Relaxed structures from a DFT study of interstitial W in BP (F-43m)

They can include metastable forms and reference structures, such as a clean host or a free molecule. Learned potentials proposed many of the starting structures, and made any amorphous part.

A periodic cell (B64P64W, charge +1, net moment 1 μB), relaxed in r2SCAN with forces of up to 0.17 eV/Å left:
129
Lattice="-9.0723 0 9.0723 0 9.0723 9.0723 -9.0723 9.0723 0" pbc="T T T"
B -0.001 0.001 0
B -2.268 2.269 -0.001
B -4.506 4.529 0.029
B -6.813 6.837 0.03
B -2.268 0.002 2.267
B -4.53 2.273 2.271
B -0.012 2.259 2.256
B -6.797 4.544 2.273
B -2.271 4.535 2.267
B -9.068 6.813 2.271
B -6.805 9.074 2.268
P -3.401 3.405 3.405
P -5.665 5.676 3.408
P -7.934 7.941 3.405
P -10.209 10.205 3.403
B -4.504 0.031 4.527
B -6.798 2.274 4.543
B -2.271 2.268 4.535
B -9.066 4.543 4.543
B -4.533 4.54 4.538
B -0.063 4.491 4.491
B -11.309 6.837 4.526
B -6.801 6.808 4.539
B -2.268 6.804 4.538
B -9.072 9.073 4.534
B -4.537 9.073 4.539
B -6.846 11.285 4.493
P -5.666 3.409 5.674
P -7.931 5.675 5.675
P -3.403 5.673 5.672
P -5.667 7.938 5.673
P -10.187 7.957 5.675
P -12.456 10.224 5.676
P -7.953 10.192 5.668
P -10.224 12.458 5.668
B -6.812 0.032 6.837
B -9.069 2.273 6.811
B -4.533 2.275 6.807
B -11.31 4.528 6.835
B -6.802 4.539 6.808
B -2.269 4.539 6.803
B -9.066 6.809 6.807
B -4.533 6.807 6.807
B -0.037 6.827 6.827
B -11.31 9.102 6.809
B -6.801 9.074 6.803
B -2.267 9.075 6.808
B -9.074 11.34 6.802
B -4.514 11.306 6.827
B -6.926 13.485 6.761
B -13.473 6.942 6.936
P -7.935 3.405 7.941
P -5.668 5.673 7.938
P -7.931 7.94 7.94
P -3.4 7.941 7.94
P -5.665 10.196 7.949
P -12.472 12.48 7.941
P -10.219 14.748 7.949
P -10.188 5.677 7.956
P -12.392 8.016 8.019
P -14.736 10.225 7.957
P -10.191 10.22 7.95
P -7.956 12.458 7.975
B -6.804 2.268 9.071
B -9.073 4.535 9.071
B -4.537 4.539 9.072
B -11.308 6.811 9.105
B -6.802 6.804 9.074
B -2.267 6.808 9.074
B -13.604 9.102 9.102
B -9.058 9.079 9.078
B -4.533 9.075 9.073
B -6.787 11.341 9.083
B -11.333 11.354 9.078
B -9.073 13.628 9.083
P -10.21 3.404 10.203
P -12.457 5.677 10.223
P -7.954 5.669 10.191
P -5.665 7.95 10.196
P -14.737 7.957 10.225
P -10.189 7.951 10.222
P -17.009 10.205 10.203
P -12.461 10.22 10.22
P -7.928 10.214 10.212
P -3.401 10.209 10.207
P -14.743 12.459 10.19
P -10.197 12.485 10.213
P -5.662 12.477 10.218
P -12.464 14.747 10.196
P -7.935 14.752 10.219
P -10.206 17.012 10.207
B -6.847 4.492 11.28
B -13.605 6.809 11.346
B -9.072 6.804 11.341
B -4.514 6.828 11.304
B -6.786 9.085 11.338
B -13.609 11.339 11.338
B -9.064 11.348 11.348
B -11.327 13.627 11.338
B -11.334 9.078 11.354
P -14.761 14.719 12.279
P -10.223 5.669 12.457
P -12.472 7.941 12.481
P -7.957 7.98 12.457
P -14.743 10.192 12.46
P -10.199 10.214 12.483
P -5.661 10.219 12.477
P -17.028 12.457 12.457
P -12.434 12.455 12.454
P -7.931 12.482 12.48
P -10.192 14.752 12.477
P -12.471 17.014 12.475
B -6.936 6.752 13.475
B -13.64 13.491 13.486
B -9.075 9.085 13.628
B -11.328 11.339 13.626
P -10.218 7.949 14.748
P -12.465 10.197 14.747
P -14.765 12.287 14.725
P -17.209 14.716 14.723
W -14.745 14.745 14.735
P -7.935 10.219 14.751
P -10.194 12.477 14.75
P -12.327 14.832 14.827
P -14.641 17.162 14.844
P -10.206 10.209 17.011
P -12.473 12.476 17.012
P -17.01 17.013 17.013
P -14.654 14.835 17.156

A periodic cell (B27P27W), relaxed in r2SCAN:
55
Lattice="-6.8043 0 6.8043 0 6.8043 6.8043 -6.8043 6.8043 0" pbc="T T T"
B -2.255 2.281 0.027
B -4.556 4.559 0.027
B -2.261 0.055 2.225
B -6.775 4.577 2.23
B -0.04 2.238 2.278
B -4.541 2.29 2.272
B -2.276 4.549 2.289
B -4.575 6.795 2.276
P -3.414 3.416 3.411
P -5.692 5.684 3.406
P -7.959 7.934 3.405
B -2.286 2.276 4.547
B -4.552 4.547 4.548
B -8.848 4.784 4.489
B -4.533 0.029 4.558
B -6.8 2.292 4.557
B -0.039 4.566 4.567
B -6.845 6.793 4.557
B -2.258 6.791 4.571
B -4.573 8.967 4.695
P -5.686 3.413 5.683
P -3.417 5.68 5.676
P -10.221 7.947 5.684
P -5.745 7.908 5.682
P -7.962 10.219 5.677
P -7.918 5.701 5.774
B -4.577 2.246 6.783
B -2.283 4.558 6.802
B -4.541 6.827 6.808
B -6.823 9.099 6.816
B -6.794 4.548 6.854
B -9.089 6.834 6.854
P -10.258 10.202 7.801
P -5.677 5.718 7.94
P -12.495 7.939 7.939
P -3.405 7.966 7.924
P -5.675 10.231 7.93
P -7.95 12.491 7.923
P -7.941 3.411 7.955
P -10.22 5.682 7.954
P -7.934 7.961 7.954
B -4.735 4.458 8.954
B -9.126 8.987 9.014
B -6.809 6.83 9.109
P -7.948 5.686 10.225
P -10.22 7.803 10.216
P -5.667 7.961 10.217
P -12.65 10.245 10.165
W -10.207 10.28 10.236
P -7.788 10.344 10.246
P -10.059 12.658 10.282
P -7.947 7.964 12.472
P -12.47 12.482 12.466
P -10.318 10.111 12.62
B -6.811 6.813 13.603

A periodic cell (B27P27W, charge +1, net moment 1 μB), relaxed in HSE06 with forces of up to 0.18 eV/Å left:
55
Lattice="-6.8043 0 6.8043 0 6.8043 6.8043 -6.8043 6.8043 0" pbc="T T T"
B -2.252 2.255 0.019
B -4.55 4.551 0.02
B -0.044 2.224 2.234
B -4.576 6.759 2.232
B -4.532 2.27 2.279
B -2.27 4.532 2.274
B -6.789 4.56 2.265
B -9.047 6.816 2.267
P -3.4 3.402 3.403
P -5.675 5.672 3.402
P -7.936 7.93 3.402
B -4.536 4.533 4.54
B -6.78 6.826 4.548
B -4.646 8.952 4.503
B -9.074 9.069 4.54
B -6.791 2.261 4.558
B -0.025 4.545 4.554
B -11.345 6.815 4.558
B -2.257 6.777 4.554
B -8.939 4.663 4.671
P -5.674 3.401 5.667
P -7.861 5.739 5.746
P -3.401 5.668 5.666
P -10.206 7.933 5.666
P -5.675 7.935 5.715
P -7.939 10.206 5.666
B -4.57 2.229 6.763
B -6.782 4.534 6.833
B -2.254 4.549 6.778
B -9.072 6.823 6.832
B -4.511 6.803 6.822
B -0.012 6.79 6.795
B -6.805 9.095 6.824
P -10.226 10.185 7.748
P -7.939 3.398 7.934
P -10.208 5.667 7.934
P -5.672 5.693 7.938
P -12.49 7.921 7.915
P -7.917 7.938 7.94
P -3.394 7.941 7.946
P -5.666 10.213 7.946
P -7.944 12.467 7.935
B -4.652 4.464 8.95
B -9.12 8.976 8.974
B -6.8 6.808 9.103
P -7.941 5.666 10.208
P -10.246 7.758 10.185
P -5.663 7.943 10.213
P -12.655 10.168 10.182
W -10.221 10.209 10.19
P -7.809 10.301 10.283
P -10.095 12.603 10.302
P -7.946 7.939 12.462
P -12.472 12.465 12.462
P -10.122 10.293 12.603

A periodic cell (B27P27W), relaxed in HSE06 with forces of up to 0.43 eV/Å left:
55
Lattice="-6.8043 0 6.8043 0 6.8043 6.8043 -6.8043 6.8043 0" pbc="T T T"
B -2.271 2.267 0.033
B -4.571 4.546 0.029
B -0.055 2.249 2.23
B -4.567 6.77 2.226
B -2.254 0.033 2.282
B -4.549 2.281 2.296
B -2.286 4.539 2.275
B -6.787 4.591 2.283
P -3.411 3.415 3.415
P -5.671 5.7 3.41
P -7.939 7.949 3.413
B -4.781 8.855 4.486
B -4.568 0.039 4.579
B -6.786 2.263 4.571
B -2.276 2.283 4.552
B -0.026 4.536 4.561
B -4.541 4.552 4.552
B -6.78 6.847 4.561
B -2.295 6.799 4.563
B -9.042 4.662 4.697
P -5.669 3.414 5.681
P -7.877 5.734 5.689
P -3.41 5.685 5.686
P -10.212 7.953 5.681
P -7.947 10.219 5.688
P -5.714 7.937 5.781
B -4.542 2.27 6.806
B -6.808 4.534 6.822
B -2.253 4.583 6.79
B -9.091 6.804 6.812
B -0.017 6.819 6.803
B -4.537 6.8 6.858
B -6.841 9.088 6.864
P -10.178 10.231 7.811
P -7.958 3.402 7.932
P -10.228 5.664 7.927
P -12.484 7.946 7.927
P -7.954 7.911 7.947
P -7.943 12.497 7.945
P -5.698 5.674 7.955
P -3.412 7.951 7.96
P -5.689 10.222 7.961
B -4.526 4.631 9.039
B -8.907 9.176 8.962
B -6.822 6.801 9.117
P -7.966 5.67 10.222
P -5.681 7.946 10.228
P -12.648 10.107 10.23
W -10.225 10.163 10.243
P -7.79 10.201 10.179
P -10.217 12.63 10.225
P -10.376 7.776 10.279
P -7.967 7.956 12.469
P -12.488 12.473 12.475
P -10.11 10.327 12.621

A periodic cell (B27P27W, charge -1, net moment 1 μB), relaxed in HSE06 with forces of up to 0.37 eV/Å left:
55
Lattice="-6.8043 0 6.8043 0 6.8043 6.8043 -6.8043 6.8043 0" pbc="T T T"
B -2.28 2.271 0.023
B -4.56 4.542 0.02
B -0.059 2.248 2.228
B -4.575 6.763 2.226
B -4.548 2.277 2.298
B -2.289 4.536 2.276
B -6.781 4.59 2.289
B -9.043 6.849 2.288
P -3.415 3.41 3.418
P -5.672 5.701 3.417
P -7.928 7.954 3.419
B -4.819 8.816 4.504
B -4.555 0.029 4.569
B -6.798 2.272 4.566
B -2.271 2.283 4.555
B -4.542 4.554 4.555
B -6.785 6.842 4.575
B -2.308 6.801 4.553
B -6.83 11.326 4.551
B -8.999 4.658 4.67
P -5.678 3.419 5.682
P -7.893 5.733 5.692
P -3.413 5.687 5.69
P -10.209 7.949 5.682
P -7.944 10.217 5.691
P -5.717 7.919 5.803
B -4.546 2.275 6.803
B -6.814 4.541 6.831
B -2.25 4.581 6.791
B -9.085 6.811 6.829
B -4.55 6.789 6.869
B -6.843 9.077 6.87
P -10.187 10.234 7.808
P -7.962 3.402 7.929
P -10.227 5.664 7.927
P -12.488 7.946 7.925
P -7.937 12.499 7.946
P -5.692 5.664 7.969
P -7.961 7.933 7.965
P -3.411 7.947 7.958
P -5.686 10.218 7.959
B -4.428 4.723 9.001
B -8.882 9.232 8.952
B -6.826 6.803 9.114
P -7.968 5.666 10.218
P -5.683 7.946 10.229
W -10.278 10.13 10.243
P -7.812 10.239 10.204
P -10.194 12.621 10.211
P -10.407 7.779 10.28
P -12.648 10.05 10.261
P -7.974 7.955 12.459
P -12.482 12.462 12.459
P -10.106 10.33 12.589
B -6.818 6.815 13.594

A periodic cell (B27P27W, charge +4, net moment 2 μB), relaxed in HSE06 with forces of up to 0.17 eV/Å left:
55
Lattice="-6.8043 0 6.8043 0 6.8043 6.8043 -6.8043 6.8043 0" pbc="T T T"
B -2.253 2.253 0.038
B -4.572 4.569 0.038
B -6.815 6.813 0.026
B -2.249 0.041 2.259
B -0.044 2.247 2.258
B -4.543 2.282 2.291
B -2.283 4.541 2.291
B -6.782 4.575 2.258
B -4.577 6.781 2.259
P -3.413 3.412 3.415
P -5.674 5.672 3.423
P -7.956 7.955 3.423
B -6.815 6.814 4.524
B -4.578 0.039 4.586
B -6.785 2.247 4.587
B -2.285 2.285 4.551
B -4.54 4.538 4.551
B -8.974 4.649 4.579
B -0.04 4.576 4.587
B -2.247 6.783 4.586
B -4.657 8.976 4.577
P -5.674 3.416 5.677
P -7.905 5.724 5.747
P -3.417 5.672 5.677
P -5.724 7.904 5.748
P -10.213 7.955 5.677
P -7.956 10.212 5.677
B -4.577 2.248 6.794
B -6.809 4.519 6.827
B -2.249 4.574 6.794
B -9.109 6.821 6.827
B -4.521 6.806 6.827
B -6.822 9.108 6.827
P -10.217 10.216 7.765
P -5.712 5.712 7.925
P -12.489 7.943 7.95
P -7.918 7.915 7.925
P -7.956 3.419 7.96
P -10.209 5.672 7.961
P -3.421 7.956 7.961
P -5.674 10.208 7.96
P -7.945 12.487 7.95
B -4.601 4.578 8.986
B -9.035 9.044 8.987
B -6.815 6.813 9.113
P -7.955 5.672 10.215
P -10.245 7.762 10.246
P -5.675 7.954 10.214
P -12.669 10.194 10.24
W -10.22 10.214 10.244
P -7.765 10.239 10.242
P -10.188 12.669 10.247
P -7.943 7.941 12.493
P -12.492 12.49 12.493
P -10.215 10.217 12.662

A periodic cell (B27P27W, charge +4), relaxed in HSE06 with forces of up to 0.26 eV/Å left:
55
Lattice="-6.8043 0 6.8043 0 6.8043 6.8043 -6.8043 6.8043 0" pbc="T T T"
B -2.256 2.258 0.041
B -4.571 4.564 0.041
B -6.815 6.813 0.037
B -2.26 0.035 2.26
B -4.544 2.28 2.294
B -0.042 2.258 2.258
B -2.282 4.542 2.294
B -6.784 4.564 2.259
B -4.566 6.787 2.26
P -3.413 3.411 3.413
P -5.672 5.67 3.419
P -7.958 7.957 3.419
B -6.814 6.814 4.515
B -4.572 0.029 4.597
B -6.792 2.251 4.598
B -2.286 2.284 4.55
B -4.541 4.538 4.551
B -8.966 4.647 4.574
B -0.035 4.571 4.599
B -2.254 6.793 4.597
B -4.662 8.982 4.572
P -5.674 3.414 5.678
P -7.898 5.736 5.738
P -3.416 5.669 5.678
P -5.73 7.893 5.737
P -10.214 7.957 5.677
P -7.956 10.212 5.678
B -4.58 2.246 6.782
B -6.809 4.521 6.825
B -2.247 4.576 6.783
B -9.108 6.822 6.825
B -4.522 6.805 6.825
B -6.821 9.105 6.825
P -10.218 10.215 7.732
P -5.716 5.718 7.931
P -7.914 7.908 7.931
P -7.957 3.424 7.958
P -10.205 5.669 7.957
P -12.487 7.947 7.953
P -3.425 7.958 7.958
P -5.673 10.202 7.958
P -7.948 12.483 7.954
B -4.567 4.543 8.943
B -9.065 9.082 8.943
B -6.815 6.813 9.119
P -7.956 5.672 10.218
P -5.675 7.954 10.218
W -10.214 10.218 10.229
P -10.257 7.767 10.274
P -12.668 10.177 10.273
P -7.768 10.254 10.274
P -10.176 12.664 10.275
P -7.943 7.942 12.505
P -12.491 12.489 12.505
P -10.217 10.216 12.643

A periodic cell (B27P27W, charge -2, net moment 2 μB), relaxed in HSE06 with forces of up to 0.33 eV/Å left:
55
Lattice="-6.8043 0 6.8043 0 6.8043 6.8043 -6.8043 6.8043 0" pbc="T T T"
B -2.248 2.251 0.031
B -4.528 4.542 0.019
B -2.248 0.023 2.26
B -4.531 2.264 2.275
B -0.012 2.265 2.27
B -6.782 4.542 2.269
B -2.266 4.541 2.28
B -4.576 6.767 2.262
P -3.397 3.403 3.4
P -5.688 5.667 3.404
P -7.933 7.938 3.402
B -4.543 4.53 4.538
B -6.806 6.81 4.548
B -2.268 6.786 4.541
B -9.072 9.072 4.544
B -6.783 2.259 4.551
B -0.009 4.546 4.555
B -11.333 6.817 4.551
B -8.944 4.594 4.702
B -4.621 9.028 4.665
P -5.683 3.402 5.667
P -7.93 5.723 5.704
P -3.408 5.667 5.665
P -10.205 7.94 5.678
P -5.679 7.921 5.675
P -7.928 10.203 5.669
B -4.573 2.262 6.781
B -6.813 4.546 6.812
B -2.259 4.535 6.788
B -9.053 6.824 6.829
B -4.536 6.802 6.811
B -0.009 6.798 6.807
B -6.789 9.073 6.812
P -10.207 10.176 7.801
P -7.935 3.407 7.935
P -10.202 5.68 7.933
P -5.681 5.672 7.913
P -12.483 7.94 7.936
P -7.906 7.939 7.927
P -3.396 7.934 7.931
P -5.663 10.206 7.931
P -7.944 12.459 7.94
B -9.199 8.847 8.878
B -4.625 4.622 9.044
B -6.79 6.806 9.072
P -7.928 5.673 10.207
P -10.217 7.799 10.155
P -5.665 7.936 10.21
P -12.571 10.211 10.2
W -10.145 10.187 10.197
P -10.217 12.59 10.156
P -7.803 10.303 10.302
P -7.947 7.942 12.457
P -12.458 12.47 12.468
P -10.184 10.191 12.593

A periodic cell (B27P27W, charge -2), relaxed in HSE06 with forces of up to 0.13 eV/Å left:
55
Lattice="-6.8043 0 6.8043 0 6.8043 6.8043 -6.8043 6.8043 0" pbc="T T T"
B -2.259 2.249 0.034
B -2.266 0.007 2.267
B -4.53 2.262 2.273
B -0.017 2.267 2.275
B -6.79 4.537 2.277
B -4.581 6.764 2.252
P -3.397 3.403 3.395
P -5.687 5.669 3.397
P -7.94 7.93 3.401
B -4.544 4.53 4.536
B -6.802 6.811 4.546
B -9.072 9.074 4.545
B -6.785 2.245 4.55
B -0.02 4.565 4.568
B -11.327 6.819 4.568
B -8.926 4.524 4.752
B -4.664 9.201 4.768
P -5.687 3.398 5.663
P -7.944 5.721 5.696
P -3.401 5.665 5.656
P -10.2 7.944 5.676
P -5.664 7.937 5.656
P -7.928 10.202 5.67
B -4.579 2.258 6.768
B -11.32 4.561 6.835
B -6.812 4.554 6.798
B -9.048 6.829 6.827
B -4.53 6.799 6.8
B -0.017 6.798 6.812
B -6.771 9.073 6.795
B -9.065 11.321 6.785
P -10.162 10.091 7.783
P -7.935 3.409 7.925
P -10.192 5.692 7.933
P -5.67 5.665 7.899
P -12.491 7.942 7.933
P -7.859 7.92 7.902
P -3.401 7.926 7.931
P -5.657 10.206 7.925
P -7.954 12.451 7.944
B -9.182 8.8 8.817
B -9.067 4.542 9.078
B -6.776 6.793 9.065
B -4.674 4.703 9.164
P -10.162 7.787 10.062
W -10.167 10.158 10.147
P -7.928 5.675 10.205
P -5.658 7.929 10.211
P -12.6 10.225 10.226
P -10.249 12.579 10.163
P -7.811 10.309 10.336
B -9.071 6.792 11.325
P -7.955 7.938 12.46
P -12.458 12.475 12.478
P -10.183 10.21 12.609

A periodic cell (B27P27W, charge +3, net moment 1 μB), relaxed in HSE06 with forces of up to 0.22 eV/Å left:
55
Lattice="-6.8043 0 6.8043 0 6.8043 6.8043 -6.8043 6.8043 0" pbc="T T T"
B -2.248 2.249 0.021
B -4.554 4.549 0.02
B -0.043 2.228 2.236
B -4.57 6.766 2.24
B -2.246 0.016 2.257
B -4.531 2.271 2.28
B -2.271 4.532 2.278
B -6.784 4.553 2.258
P -3.401 3.401 3.402
P -5.668 5.664 3.406
P -7.943 7.937 3.406
B -2.272 2.271 4.538
B -4.531 4.531 4.538
B -6.791 6.815 4.524
B -4.649 8.973 4.526
B -4.557 0.019 4.573
B -6.782 2.245 4.576
B -0.027 4.556 4.565
B -8.939 4.664 4.616
B -2.247 6.78 4.563
P -5.668 3.406 5.665
P -7.868 5.739 5.749
P -3.403 5.666 5.662
P -10.204 7.94 5.664
P -5.691 7.914 5.725
P -7.942 10.204 5.663
B -4.58 2.223 6.76
B -6.789 4.522 6.824
B -2.246 4.557 6.771
B -9.087 6.819 6.823
B -4.508 6.798 6.817
B -6.808 9.098 6.817
B -6.812 13.595 6.811
P -10.22 10.184 7.716
P -7.944 3.408 7.94
P -10.198 5.662 7.94
P -5.684 5.7 7.928
P -12.487 7.923 7.926
P -7.908 7.92 7.926
P -3.405 7.943 7.95
P -5.663 10.2 7.95
P -7.943 12.466 7.938
B -4.625 4.464 8.927
B -9.117 9.01 8.926
B -6.801 6.805 9.104
P -7.942 5.665 10.203
P -10.243 7.765 10.219
P -5.662 7.944 10.206
P -12.661 10.165 10.215
W -10.188 10.234 10.198
P -7.776 10.282 10.3
P -10.111 12.642 10.309
P -7.938 7.931 12.476
P -12.478 12.47 12.474
P -10.162 10.244 12.607

A periodic cell (B27P27W, charge +2, net moment 2 μB), relaxed in HSE06 with forces of up to 0.11 eV/Å left:
55
Lattice="-6.8043 0 6.8043 0 6.8043 6.8043 -6.8043 6.8043 0" pbc="T T T"
B -2.249 2.252 0.026
B -4.556 4.556 0.03
B -2.246 0.024 2.249
B -0.035 2.235 2.247
B -4.533 2.269 2.278
B -2.271 4.532 2.28
B -6.781 4.557 2.253
B -4.56 6.781 2.255
P -3.401 3.399 3.402
P -5.668 5.666 3.401
P -7.941 7.933 3.4
B -4.533 4.532 4.538
B -6.801 6.802 4.53
B -9.075 9.071 4.539
B -4.555 0.022 4.572
B -6.786 2.251 4.569
B -0.027 4.555 4.569
B -8.969 4.656 4.597
B -2.251 6.783 4.565
B -4.632 9.003 4.596
P -5.668 3.402 5.665
P -7.886 5.704 5.726
P -3.403 5.666 5.664
P -10.207 7.937 5.666
P -5.7 7.898 5.707
P -7.94 10.203 5.666
B -4.567 2.231 6.767
B -6.791 4.521 6.826
B -2.245 4.555 6.774
B -9.084 6.808 6.819
B -4.516 6.798 6.816
B -6.803 9.087 6.813
B -6.808 13.604 6.811
P -10.203 10.181 7.738
P -7.942 3.402 7.941
P -10.203 5.666 7.944
P -5.685 5.695 7.925
P -12.481 7.932 7.932
P -7.905 7.911 7.918
P -3.402 7.942 7.941
P -5.666 10.204 7.943
P -7.941 12.472 7.933
B -4.617 4.51 8.95
B -9.046 9.022 8.954
B -6.799 6.802 9.102
P -7.942 5.666 10.207
P -10.219 7.793 10.215
P -5.665 7.942 10.208
P -12.651 10.171 10.222
W -10.215 10.233 10.182
P -7.792 10.24 10.237
P -10.128 12.644 10.278
P -7.94 7.938 12.476
P -12.476 12.472 12.475
P -10.214 10.203 12.613

A periodic cell (B27P27W, charge +2), relaxed in HSE06:
55
Lattice="-6.8043 0 6.8043 0 6.8043 6.8043 -6.8043 6.8043 0" pbc="T T T"
B -2.247 2.252 0.017
B -4.548 4.551 0.015
B -0.051 2.215 2.223
B -4.585 6.749 2.219
B -4.529 2.273 2.28
B -2.27 4.532 2.272
B -6.789 4.559 2.264
B -9.046 6.814 2.266
P -3.4 3.404 3.401
P -5.676 5.67 3.407
P -7.938 7.932 3.407
B -2.271 2.27 4.539
B -4.534 4.533 4.539
B -6.776 6.832 4.545
B -4.673 8.924 4.453
B -6.789 2.257 4.565
B -0.026 4.546 4.554
B -11.347 6.815 4.563
B -2.256 6.776 4.554
B -8.917 4.676 4.681
P -5.671 3.405 5.665
P -3.402 5.667 5.665
P -10.203 7.938 5.664
P -5.67 7.943 5.73
P -7.941 10.205 5.666
P -7.847 5.763 5.763
B -4.58 2.222 6.758
B -6.781 4.533 6.831
B -2.256 4.549 6.78
B -9.076 6.83 6.833
B -4.505 6.802 6.823
B -0.015 6.785 6.792
B -6.808 9.103 6.826
P -10.235 10.182 7.739
P -7.939 3.402 7.933
P -10.204 5.666 7.932
P -5.672 5.699 7.938
P -12.497 7.913 7.908
P -7.913 7.936 7.94
P -7.945 12.464 7.936
P -3.397 7.945 7.951
P -5.66 10.209 7.95
B -4.673 4.417 8.932
B -9.179 8.956 8.941
B -6.8 6.809 9.105
P -7.942 5.665 10.205
P -10.262 7.742 10.185
P -5.66 7.946 10.208
P -12.666 10.161 10.176
W -10.181 10.23 10.216
P -7.791 10.333 10.328
P -10.073 12.615 10.33
P -7.945 7.935 12.463
P -12.474 12.463 12.463
P -10.089 10.316 12.61

A periodic cell (B27P27W, charge +1, net moment 1 μB), relaxed in DD-RSH-CAM with forces of up to 0.22 eV/Å left:
55
Lattice="-6.8043 0 6.8043 0 6.8043 6.8043 -6.8043 6.8043 0" pbc="T T T"
B -2.252 2.254 0.02
B -4.551 4.551 0.021
B -0.043 2.225 2.235
B -4.575 6.76 2.233
B -4.532 2.271 2.279
B -2.27 4.532 2.275
B -6.789 4.561 2.264
B -9.047 6.817 2.266
P -3.4 3.402 3.403
P -5.675 5.672 3.402
P -7.936 7.93 3.401
B -4.536 4.533 4.54
B -6.781 6.825 4.547
B -4.647 8.951 4.507
B -9.074 9.07 4.54
B -6.791 2.26 4.559
B -0.024 4.546 4.555
B -11.346 6.816 4.559
B -2.256 6.778 4.555
B -8.941 4.66 4.668
P -5.673 3.401 5.667
P -7.863 5.737 5.744
P -3.4 5.668 5.665
P -10.206 7.933 5.666
P -5.676 7.934 5.716
P -7.939 10.206 5.666
B -4.569 2.23 6.764
B -6.784 4.532 6.832
B -2.253 4.55 6.779
B -9.073 6.822 6.831
B -4.511 6.802 6.822
B -0.011 6.792 6.797
B -6.806 9.095 6.824
P -10.224 10.187 7.748
P -7.94 3.398 7.935
P -10.208 5.667 7.935
P -5.673 5.693 7.937
P -12.488 7.922 7.916
P -7.917 7.936 7.939
P -3.395 7.941 7.946
P -5.666 10.212 7.946
P -7.943 12.468 7.934
B -4.652 4.467 8.949
B -9.118 8.975 8.973
B -6.8 6.808 9.103
P -7.94 5.666 10.208
P -10.244 7.759 10.186
P -5.663 7.942 10.212
P -12.654 10.17 10.184
W -10.22 10.208 10.189
P -7.808 10.299 10.28
P -10.097 12.605 10.299
P -7.946 7.939 12.463
P -12.472 12.466 12.463
P -10.124 10.291 12.606

A periodic cell (B27P27W), relaxed in DD-RSH-CAM with forces of up to 0.44 eV/Å left:
55
Lattice="-6.8043 0 6.8043 0 6.8043 6.8043 -6.8043 6.8043 0" pbc="T T T"
B -2.271 2.266 0.034
B -4.572 4.545 0.03
B -0.054 2.25 2.231
B -4.566 6.77 2.226
B -2.254 0.032 2.283
B -4.549 2.281 2.297
B -2.287 4.538 2.275
B -6.788 4.59 2.285
P -3.411 3.414 3.415
P -5.67 5.7 3.41
P -7.939 7.95 3.412
B -4.778 8.857 4.488
B -4.568 0.038 4.58
B -6.786 2.262 4.573
B -2.276 2.283 4.553
B -0.026 4.538 4.562
B -4.541 4.552 4.552
B -6.779 6.848 4.561
B -2.294 6.799 4.564
B -9.042 4.662 4.697
P -5.669 3.414 5.681
P -7.877 5.734 5.688
P -3.41 5.685 5.686
P -10.212 7.953 5.68
P -7.947 10.22 5.687
P -5.713 7.938 5.78
B -4.543 2.27 6.807
B -6.809 4.534 6.821
B -2.253 4.583 6.791
B -9.092 6.804 6.812
B -0.017 6.819 6.805
B -4.536 6.8 6.857
B -6.841 9.088 6.864
P -10.179 10.231 7.809
P -7.958 3.402 7.932
P -10.227 5.663 7.926
P -12.483 7.946 7.928
P -7.954 7.911 7.946
P -7.943 12.496 7.945
P -5.699 5.675 7.953
P -3.412 7.95 7.961
P -5.69 10.221 7.962
B -4.529 4.633 9.035
B -8.909 9.173 8.961
B -6.822 6.802 9.117
P -7.966 5.67 10.221
P -5.681 7.945 10.228
P -12.647 10.111 10.229
W -10.225 10.166 10.239
P -7.791 10.2 10.181
P -10.218 12.629 10.224
P -10.372 7.776 10.278
P -7.966 7.955 12.47
P -12.488 12.473 12.476
P -10.111 10.325 12.622

A periodic cell (B27P27W, charge -1, net moment 1 μB), relaxed in DD-RSH-CAM with forces of up to 0.36 eV/Å left:
55
Lattice="-6.8043 0 6.8043 0 6.8043 6.8043 -6.8043 6.8043 0" pbc="T T T"
B -2.281 2.269 0.024
B -4.562 4.541 0.021
B -0.058 2.25 2.229
B -4.573 6.764 2.226
B -4.549 2.277 2.299
B -2.29 4.535 2.276
B -6.781 4.589 2.29
B -9.043 6.849 2.288
P -3.416 3.409 3.418
P -5.671 5.702 3.417
P -7.927 7.955 3.419
B -4.814 8.821 4.504
B -4.556 0.03 4.571
B -6.797 2.271 4.568
B -2.272 2.283 4.556
B -4.541 4.554 4.556
B -6.784 6.843 4.574
B -2.306 6.8 4.555
B -6.83 11.328 4.553
B -9 4.657 4.669
P -5.677 3.419 5.682
P -7.892 5.733 5.69
P -3.413 5.686 5.689
P -10.209 7.95 5.681
P -7.944 10.217 5.69
P -5.715 7.922 5.801
B -4.546 2.275 6.804
B -6.816 4.54 6.83
B -2.25 4.582 6.792
B -9.086 6.81 6.828
B -4.551 6.789 6.869
B -6.843 9.077 6.87
P -10.187 10.234 7.807
P -7.963 3.402 7.929
P -10.227 5.662 7.926
P -12.487 7.946 7.925
P -7.937 12.498 7.946
P -5.694 5.664 7.967
P -7.961 7.931 7.963
P -3.413 7.946 7.958
P -5.686 10.216 7.959
B -4.432 4.723 8.999
B -8.882 9.228 8.952
B -6.827 6.802 9.114
P -7.968 5.666 10.217
P -5.684 7.945 10.228
W -10.274 10.135 10.241
P -7.81 10.237 10.205
P -10.197 12.622 10.212
P -10.401 7.78 10.279
P -12.647 10.056 10.259
P -7.973 7.955 12.461
P -12.482 12.462 12.461
P -10.108 10.327 12.592
B -6.818 6.815 13.597
